Computed values

r²SCAN gives Au3 Ir1 Zn4 (space group R3) an atomic volume of 15.4 Å³/atom.
r²SCAN+U gives Fe1 Li1 O6 Si2 (space group P3$_{2}$) an atomic volume of 25.9 Å³/atom. As measured, Fe1 Li1 O6 Si2 (C2/c) has a volume of 10.39 Å³/atom (diffraction).
r²SCAN predicts that Sc3Cl4 (space group P21/m) has an atomic volume of 25.1 Å³/atom.
r²SCAN+U gives Br3 Se1 V2 (space group Ima2) an atomic volume of 25.8 Å³/atom.
r²SCAN gives Cl1 I1 Sn1 Y2 (space group P2/m) an atomic volume of 33.5 Å³/atom.
r²SCAN predicts that C1 Si1 Ti2 (space group P6$_{3}$/mmc) has an atomic volume of 12.9 Å³/atom.
r²SCAN predicts that Cu1 Ge2 Ni1 Sr1 (space group I$\bar{4}$m2) has an atomic volume of 18.0 Å³/atom.
r²SCAN+rVV10 gives ScCrS3 (space group R-3) an atomic volume of 18.8 Å³/atom.
PBE predicts that aluminum diboride (AlB$_{2}$) (space group R3m) has an atomic volume of 9.4 Å³/atom.
PBE predicts that Cu1 Mn1 P1 (space group P$\bar{6}$2m) has an atomic volume of 12.8 Å³/atom.
r²SCAN gives Al2 Ni1 Pt1 (space group P4/mmm) an atomic volume of 13.2 Å³/atom.
r²SCAN predicts that Mn3Os (space group I4mm) has an atomic volume of 14.0 Å³/atom.
r²SCAN+rVV10 predicts that Cs2 I4 Pd1 (space group P4/mmm) has an atomic volume of 49.0 Å³/atom.
r²SCAN+U gives cubic perovskite strontium nickelate an atomic volume of 11.2 Å³/atom.
r²SCAN predicts that LiPd2F6 (space group P42nm) has an atomic volume of 12.6 Å³/atom.
r²SCAN+rVV10 gives tin(IV) fluoride (SnF$_{4}$) (space group P4/mbm) an atomic volume of 20.9 Å³/atom. In the lab, SnF4 (I4/mmm) shows a volume of 13.01 Å³/atom (diffraction).